Simulation summary

Crystal	Space group	lab value	Functional	Result
La2ZnSi3	#69	-	r²SCAN	L* (CIELAB colour) 73; a* -2; b* 7; C* (CIELAB color) 7
Ag7PSe6	P213	-	r²SCAN	Pugh's ductility index (B/G) 3.16; speed of longitudinal sound waves 3.03 km/s; shear-wave speed c_s 1.43 km/s; Debye-averaged speed of sound 1.61 km/s; characteristic Debye temperature Θ 169 K; minimum lattice thermal conductivity 0.41 W/(m·K)
β-Cs2I4O11	-	volume 19.29 Å³/atom (293 K, diffraction)	r²SCAN	cell volume per atom 19 A^3/atom
C12H12B2F4N4O	P21	-	r2SCAN+rVV10 shifted to the HSE06 gap	n (E ∥ b, λ = 589 nm) 1.71; index of refraction at 589 nm for light polarized 35° from the c-axis 1.79; 589 nm refractive index along an indicatrix axis inclined at 14° to a 2.35
ordered TiFeIrGa0.5Al0.5	#115	-	r²SCAN	formation energy -0.7 eV atom⁻¹
Ba2PtSb2	#12	-	r2SCAN+rVV10	number of electrons in occupied 5p states per Ba atom 6.0; band center ε_5p − E_F of occupied Ba states -13.44 eV; number of electrons in occupied 5d states per Pt atom 9.3; band center ε_5d − E_F of occupied Pt states -2.81 eV; number of electrons in occupied 5s states per Sb atom 1.7; band center ε_5s − E_F of occupied Sb states -8.94 eV
Hf3Pd12Ag	P4/mmm	-	r²SCAN	ρλ along the worst axis 41.0 ×10⁻¹⁶ Ω m²
Cs2Y2ZrSe6	#12	-	HSE	theoretical smallest direct band-gap energy E_g,dir 2.74 eV; theoretical fundamental gap including spin–orbit effects 2.07 eV; theoretical min. direct gap (incl. SOC) 2.64 eV
CaPt2Al2	#139	-	r²SCAN	modulus of the aluminum nuclear quadrupole coupling e²Qq/h 0.347 MHz; highest zero-field quadrupole resonance frequency of the Al nuclei 0.104 MHz
Ta5Fe4Ru	#123	-	r²SCAN	total spin moment (SOC included) 4.66 μB per formula unit
In2MoO4(TeO3)2	#14	-	r2SCAN+rVV10 shifted to the HSE06 gap	589 nm refractive index along an indicatrix axis inclined at 62° to a 2.14; n (E ∥ b, λ = 589 nm) 2.27; index of refraction at 589 nm for light polarized 20° from the c-axis 2.31
Ag4Zn2Sn	I4/mmm	-	r²SCAN	electric field gradient (EFG) V_zz at tin nuclei 2.91 ×10²¹ V/m²; EFG asymmetry (Sn) 0.00
MgZn2O3	#71	-	r²SCAN	b-axis hole effective mass 0.55 m_0; hole eff. mass (c direction) 3.7 m_0; hole effective mass along the a axis 4.1 m_0
C8H13Cl2N5O4Zn	#2	-	HSE	theoretical smallest direct band-gap energy E_g,dir 4.34 eV; theoretical fundamental gap including spin–orbit effects 4.33 eV
Zn3SeS2	#9	-	r2SCAN + SOC	SO split-off energy 0.18 eV; VB spin splitting 0.00 meV; SOC-induced conduction-band spin splitting 0.00 meV
La2Au4GeBi	#164	-	r²SCAN	hyperbolic bandwidth 0.00 eV; average interband dielectric loss factor ε″ over the 800–2500 nm band 33